Calculated properties

- B2 AlCo: DFT (PBE) formation energy -0.59 eV/atom [expt.: formation enthalpy = -26.4 kcal/mol (298 K)]
- monoclinic SnSi3CGe3(010) slab [Cm], 3.8 Å thick film: DFT (PBEsol) mean distance to the nearest neighbour 2.186 Å, distance between the film's outermost nuclei 2.842 Å, shortest distance between two atoms 1.841 Å
- CdI2-type MgCl2: optB88-vdW theoretical widest gap near the Fermi level 5.800 eV, theoretical gap between filled and empty levels 5.800 eV [expt.: MgCl2 (R-3m): band gap = 7.5 eV (estimated from Cl K X-ray emission and absorption spectra)]
- orthorhombic Ni2CoB3 [Amm2]: DFT (PBE) density of states within about 0.4 eV of the Fermi level 0.407 states/eV per atom
- trigonal Al2GaPAs2(11-20) slab [P3m1], 5.9 Å thick film: HSE06@PBE theoretical smallest direct gap 1.104 eV
- Hf3Zr [Pmm2]: DFT (r2SCAN) density of states within about 0.4 eV of the Fermi level 0.821 states/eV per atom
- dhcp Al(0001) slab [P6_3/mmc], 11.8 Å thick film: DFT (r2SCAN) theoretical band gap 0.00 eV [expt.: bulk Al (phase not stated): band gap = 0 eV (a metal, no gap)]
- tetragonal SnCdNa2S4(001) slab [I-42m], 13.1 Å thick film: DFT (PBEsol) electron affinity 5.48 eV
- hexagonal Ga2SeS [P-6m2], Ga_i^{0} center, supercell of 32 atoms: r²SCAN+D3(BJ) largest shift of a host atom 0.212 Å
- Ti2BC [P21/m]: r²SCAN+rVV10 volume 10.5 Å³/atom
- trigonal Sn2GeSeTe2 [P3m1], O_i^{0} center, 24-atom cell, μi = μi(pure element): DFT (PBEsol) formation energy -0.91 eV
- rock-salt LaAs [Fm-3m]: DFT (PBE) lattice constant a 6.194 Å [expt.: a = 6.13 Å (NaCl type (B1))]
- α-WO3 [P4/ncc]: DFT (PBEsol) lattice constant a 5.272 Å, lattice constant c 7.833 Å, density 7.073 g/cm³, mean distance to the nearest neighbour 1.837 Å, shortest distance between two atoms 1.772 Å [expt.: a = 5.288, c = 7.863 Å (diffraction); WO3 (monoclinic, P21/c): density = 7.2 g/cm³]
- trigonal Mo2SSeTe2 [P3m1], Bi_S center, sublattice concentration 1/4: DFT (r2SCAN) (remark: doubtful: it includes the strain energy of another functional's geometry) substitution energy 2.08 eV
- Zr2CN [P4/nmm]: DFT (PBEsol) lattice constant a 3.260 Å, lattice constant c 9.251 Å, density 7.043 g/cm³, mean distance to the nearest neighbour 2.276 Å, shortest distance between two atoms 2.246 Å
- trigonal AlIn2P2Sb(11-20) slab [P-3m1], 5.7 Å thick film: DFT (r2SCAN) work function 4.48 eV